hexagonal ScGaO3 (P6_3/mmc) / PBE0 / theoretical energy band gap: 5.48 eV
rhombohedral Nb2CN (R-3m), -2.25% biaxial strain in the (0001) plane, other dimensions held / PBEsol / theoretical energy band gap: 0.00 eV
orthorhombic ordered Sn0.5Ge0.5O (Cmc2_1) / HSE06@PBE / theoretical energy band gap: 2.28 eV
Pb5C2Ge2Sn (R3m) / rSCAN / theoretical energy band gap: 0.00 eV
orthorhombic LaPdFeGe2 (F222), -1.6% biaxial strain in the (001) plane / r²SCAN / theoretical energy band gap: 0.00 eV
monoclinic Li2TaNbO6 (C2) / PBEsol / theoretical energy band gap: 3.76 eV
hexagonal ZrMn6Al3As3 (P-6m2) / TPSS / theoretical energy band gap: 0.00 eV
rutile HfO2 / PBE / theoretical energy band gap: 3.80 eV; vs experiment: HfO2 (P21/c): band gap 5.9 eV